Calculated properties

Calculations on SrMg2PbGe (I4mm, No. 107) with PBEsol (remark: doubtful: the average over energy may be far from the value at the Fermi level itself, and can even change the other way) yield a density of states within about 0.4 eV of the Fermi level of 0.373 states/eV per atom.

With PBEsol, we obtain for Mn13Co2 (C2/m, No. 12) (remark: doubtful) a density of states within about 0.4 eV of the Fermi level of 1.304 states/eV per atom, a spin polarisation near the Fermi level of 12.00 % and a largest spin moment on one atom of 1.405 μB.

With r2SCAN+rVV10, we obtain for Fe2NiB (I-4, No. 82) a density of states within about 0.4 eV of the Fermi level of 0.640 states/eV per atom, a spin polarisation near the Fermi level of -50.30 % and a largest spin moment on one atom of 2.752 μB.

With optPBE-vdW, we obtain for Hf2ZrNbS8 (P3m1) (at 8 GPa) a density of states within about 0.4 eV of the Fermi level of 0.242 states/eV per atom.

With PBEsol, we obtain for CuCPS (Cm, No. 8) a density of states within about 0.4 eV of the Fermi level of 0.195 states/eV per atom and an energy relative to the R3m order with 40% unlike pairs of -60.57 meV/atom.

With HSE06, we obtain for SrCd6ZnAg3 (Amm2, No. 38) (at 2 GPa) a density of states within about 0.4 eV of the Fermi level of 0.353 states/eV per atom.

With LAK, we obtain for magnesium germanide (Pnma, No. 62) a density of states within about 0.4 eV of the Fermi level of 0.159 states/eV per atom and an energy relative to the Fm-3m structure of 96.69 meV/atom.

Calculations on iron(II) oxide (P63/mmc, No. 194) (spins parallel) with PBEsol+SOC yield a density of states within about 0.4 eV of the Fermi level of 0.641 states/eV per atom, a largest spin moment on one atom of 3.578 μB and a largest orbital moment on one atom, in size of 0.057 μB. In experiments on FeO (Fm-3m), the ordered moment is 4.03 μB (for Fe, for the composition Fe₀.₉₉O, at 8 K, by neutron diffraction, on a powder).

With BEEF-vdW, we obtain for Cu2SnSeTe2 (Cmc21, No. 36) a density of states within about 0.4 eV of the Fermi level of 0.308 states/eV per atom.

With WC, we obtain for Hf6Co4Cu5Au (Amm2) a density of states within about 0.4 eV of the Fermi level of 0.720 states/eV per atom.

Calculations on Cr3Mo3Sn2 (R-3, No. 148) (on the lattice of V3Mo3Sn2) with r2SCAN yield a density of states within about 0.4 eV of the Fermi level of 0.811 states/eV per atom.

Calculations on Pd2PtNi3 (R-3m, No. 166) (on the lattice of Co2PtNi3) with MS-PBEl yield a density of states within about 0.4 eV of the Fermi level of 0.872 states/eV per atom, a spin polarisation near the Fermi level of -40.73 % and a largest spin moment on one atom of 0.864 μB.